Calculated properties

rhombohedral Ti<sub>3</sub>S<sub>2</sub>SeTe<sub>3</sub> [R3], at the lattice parameters of Hf<sub>3</sub>S<sub>2</sub>SeTe<sub>3</sub> by rev-vdW-DF2 → reflectance at 589 nm 42.15 %, refractive index at 589 nm 2.538, extinction coefficient at 589 nm 2.243, refractive index at 193 nm 1.708, extinction coefficient at 193 nm 1.300
triclinic CsGeTaS<sub>5</sub> [P-1], at 2 GPa by PBEsol → hole mass (harmonic mean over directions) 0.556 m_e
ZnTi2O4 [Fd-3m], -1% biaxial strain in the (111) plane by PBEsol → density of states within about 0.4 eV of the Fermi level 0.545 states/eV per atom, energy relative to the unstrained cell 1.622 meV/atom, mean in-plane stress, positive in tension -2.331 GPa
trigonal NaCrSe<sub>2</sub> [P-3m1] by r2SCAN → magnetic moment 0.8 μB/atom [experiment: NaCrSe2 (R-3m): saturation moment per atom = 0.75 μB (single crystal, in a saturating field, 2 K, SQUID magnetometry)]
hexagonal PtAu<sub>5</sub> [P-62m], -3% [1-100] uniaxial strain by PBEsol → volume 17 Å³/atom
C8H10ClNO [P-1] by GW (G0W0 from r2SCAN) → computed band gap 5.5 eV
triclinic C<sub>10</sub>H<sub>12</sub>N<sub>2</sub> [P-1] by r2SCAN+D3(BJ) → formation energy -0.1 eV/atom
cubic InCoSb [F-43m] by r2SCAN → bulk modulus 102 GPa
tetragonal Al<sub>7</sub>PSb<sub>6</sub> [I-4m2] by PBEsol → elastic constant C13 43.11 GPa, elastic constant C33 83.46 GPa, elastic constant C44 38.40 GPa, Poisson's ratio (Hill average) 0.274, Vickers hardness (empirical estimate) 4.592 GPa, longitudinal speed of sound in a polycrystal 4.907 km/s
SrAg3Al2 [P6/mmm], -1.5% uniaxial strain along [0001] by r2SCAN+rVV10 → density of states within about 0.2 eV of the Fermi level 0.465 states/eV per atom, uniaxial stress, positive in tension -1.602 GPa
rhombohedral SiNH<sub>6</sub>F [R3m] by HSE06+D3 → density 1.217 g/cm³, mean distance to the nearest neighbour 1.301 Å, lattice constant a 4.540 Å, lattice constant c 15.40 Å, mean distance from the Si site to its 3 nearest neighbours 1.468 Å
Al2Si2O7 [Fd-3m] by r2SCAN (remark: doubtful: two programs disagree under PBEsol) → hole mass (harmonic mean over directions) 1.440 m_e
tetragonal Nb<sub>4</sub>Pb<sub>4</sub>BiSb<sub>3</sub> [I4mm] by PBEsol → density of states within about 0.4 eV of the Fermi level 0.436 states/eV per atom
tetragonal GdCu<sub>2</sub>O<sub>4</sub> [I4<sub>1</sub>/a] by HSE06 → volume 11 Å³/atom
rhombohedral In<sub>6</sub>WO<sub>12</sub> [R-3], +3.6% strain along [0001], no Poisson relaxation by PET-OMAD-S (machine-learned potential) → energy relative to the unstrained cell 12.21 meV/atom, uniaxial stress, positive in tension 8.272 GPa
La6GdSe8 [Fm-3m] by HSE06 → spin polarisation near the Fermi level 7.62 %, shear modulus (Hill average) 35.32 GPa, Young's modulus (Hill average) 89.36 GPa, elastic constant C11 154.8 GPa, elastic constant C12 17.69 GPa, elastic constant C44 21.89 GPa
cubic PbO<sub>2</sub> [Fm-3m], at 4.5 GPa by LDA → density of states within about 0.2 eV of the Fermi level 0.212 states/eV per atom, mean Fermi velocity 2.287 10⁵ m/s
rhombohedral AsRhF<sub>6</sub> [R-3] by TPSSh → computed smallest direct gap 2.791 eV
CsIrS2 [R3m] by optB88-vdW → bulk modulus 76 GPa
trigonal GaAl<sub>5</sub>N<sub>5</sub>Sb [P3m1], +2.25% (0001) biaxial strain by r2SCAN+rVV10 → volume 14 Å³/atom
Y3MoO6 [R-3], +3% biaxial strain in the (10-10) plane, other dimensions held by r2SCAN (remark: doubtful: the gap is so narrow that the bands may be crossed or inverted) → computed band gap 0.1 eV
monoclinic GaAlN<sub>2</sub> [Cm], -0.8% (001) biaxial strain by HSE06@PBE → computed band gap 4.3 eV
triclinic C<sub>3</sub>Te<sub>8</sub> [P-1], at 1 GPa by HISS+SOC → computed band gap 0.8 eV
trigonal FeCo<sub>2</sub>Pd [P3m1] by LDA → orbital moment of the most magnetic element 0.095 μB